First-principles data

Formula, Space group, System, Method, V/N [Å³/atom], experimental value
WC-type niobium nitride, "P-6m2, hexagonal", at a pressure of 12 GPa, AM05, 10.4, NbN (P-6m2) at ambient pressure: volume 10.44 Å³/atom (diffraction)
orthorhombic lead chloride, -, +0.8% [100] uniaxial strain, r2SCAN meta-GGA, 26.8, unstrained PbCl2 (Pnma): volume 25.91 Å³/atom (diffraction)
double perovskite strontium gallium tantalate, "Fm-3m, cubic", -, DFT (PBE), 12.7, "Sr2GaTaO6 (I4/m): volume 12.27 Å³/atom (298 K, diffraction)"
MgCd4Se2Te3, I-4m2, +1.5% uniaxial strain along [110], DFT (PBEsol), 31.3, -
AlHf6SiC4, "P-6m2, hexagonal", -, optB88-vdW, 14.8, -
hcp ruthenium, "P63/mmc, hexagonal", at a pressure of 10 GPa, GFN1-xTB (tight binding), 13.5, Ru (P63/mmc) at ambient pressure: volume 13.57 Å³/atom (diffraction)
ordered Sc0.875Ga0.125N, "C2/m, monoclinic", -, DFT (PBE), 11.3, -
In5AlAs4P2, Pmm2, -, r2SCAN meta-GGA, 26.5, -
intermetallic WNbMo2, "P2/m, monoclinic", -, DFT-LDA, 15.5, -
Zr3GeO8, "I-42m, tetragonal", +1% [110] uniaxial strain, PET-MAD-S 1.6 (machine-learned potential), 11.0, unstrained Zr3GeO8 (I-42m): volume 10.91 Å³/atom (diffraction)
iridium cobalt nickel silicide (Ir2CoNi5Si8), "Pm, monoclinic", at a pressure of 1.5 GPa, DFT (PBE), 12.7, -
ordered PbZr0.5Ti0.5O3, "P4mm, tetragonal", -1% [110] uniaxial strain, SCAN, 13.5, -
InNaO, P4/mmm, -, SevenNet-0 (machine-learned potential), 17.4, -
FeC2N2Te2, C2/m, -, rev-vdW-DF2, 18.3, -
tin platinum telluride (SnPtTe4), "P2/m, monoclinic", +1.2% [010] uniaxial strain, DFT (PBEsol), 27.0, -
HgBa2Ca2Pd3O8, P4/mmm, -, MACE-MPA-0 (machine-learned potential), 16.2, -